First-principles data

| Formula | Space group | Functional | Result | lab value |
|---|---|---|---|---|
| Ag2CrF6 | P1, No. 1 | r2SCAN+U | computed Eg (direct) 0.14 eV | - |
| Rb2NiO2 | I4/mmm, No. 139 | r2SCAN+rVV10 | computed Eg (direct) 2.01 eV | - |
| bracewellite (CrO(OH)) | - | HSE06 hybrid DFT | computed Eg (direct) 4.72 eV | - |
| Cs2Ac3SbPo4 | R-3m, No. 166 | r2SCAN+rVV10 | computed Eg (direct) 1.59 eV | - |
| RbLiTeO4 | P2_1/m, No. 11 | HSE06 hybrid DFT | computed Eg (direct) 4.03 eV | - |
| Sr2VSeS4 | P-1, No. 2 | HSE06 hybrid DFT | computed Eg (direct) 2.05 eV | - |
| SrCd2TeO6 | P2_1, No. 4 | HSE06 hybrid DFT | computed Eg (direct) 3.02 eV | - |
| Cs3Cr2H3F6 | R3m, No. 160 | r2SCAN+rVV10 | computed Eg (direct) 3.15 eV | - |
| LiAcHfO4 | P4/nmm, No. 129 | r2SCAN meta-GGA | computed Eg (direct) 4.01 eV | - |
| AgAuO2 | P21/c | r2SCANh | computed Eg (direct) 1.88 eV; computed SOC-corrected band gap 1.59 eV; ρ_calc 9.72 g cm⁻³; energy above the lowest-energy combination of other phases -63 meV atom⁻¹ | - |
| Sr7V2H2O9 | Immm | r2SCAN meta-GGA | computed Eg (direct) 0.86 eV | - |
| SiO2 | I-4m2, No. 119 | r2SCAN meta-GGA | computed Eg (direct) 6.44 eV | SiO2 (P42/mnm): optical gap = 8.75 eV (single crystal, 290 K, optical absorption threshold) |
| HgTe | C2/c | HSE06 hybrid DFT | computed Eg (direct) 1.43 eV | HgTe (F-43m): band gap = 0.0 eV (300 K) |
| Li2MnCrO4 | P-1, No. 2 | r2SCAN+U | computed Eg (direct) 1.64 eV | - |
| RaAc2S4 | Pnma, No. 62 | HSE06 hybrid DFT | computed Eg (direct) 3.08 eV; ρ_calc 6.23 g cm⁻³; energy above the lowest-energy combination of other phases -14 meV atom⁻¹ | - |
| LaBi2O4Cl | P4/mmm, No. 123 | r2SCANh | computed Eg (direct) 2.78 eV; ρ_calc 7.67 g cm⁻³; energy above the lowest-energy combination of other phases -37 meV atom⁻¹ | LaBi2O4Cl (P21/c): band gap = 2.79 eV (powder, optical absorption edge) |
| Cs2KCoCl6 | Fm-3m, No. 225 | DFT (PBE) | computed Eg (direct) 1.13 eV | - |
| Mg3GaN3 | R3m, No. 160 | HSE06 hybrid DFT | computed Eg (direct) 2.47 eV; ρ_calc 3.63 g cm⁻³; energy above the lowest-energy combination of other phases 50 meV atom⁻¹ | - |
| Mg2ZnP2 | Cm, No. 8 | HSEsol | computed Eg (direct) 1.98 eV; ρ_calc 3.23 g cm⁻³ | - |
| K2NaIF2 | P2_1/m, No. 11 | HSE06 hybrid DFT | computed Eg (direct) 4.54 eV | - |
| Cu8B24S13 | P1, No. 1 | r2SCANh | computed Eg (direct) 1.93 eV | - |
| B3 AlSb | - | HSE06 hybrid DFT | computed Eg (direct) 2.31 eV; computed SOC-corrected band gap 1.54 eV | smallest direct gap = 2.22 eV (300 K, optical), band gap = 1.6 eV (sphalerite, 298 K) |
| Cu2B3PS4 | P1, No. 1 | DFT (PBE) | computed Eg (direct) 1.83 eV | - |
| SrLaScO4 | Cmc21 | HSE06 hybrid DFT | computed Eg (direct) 5.40 eV | - |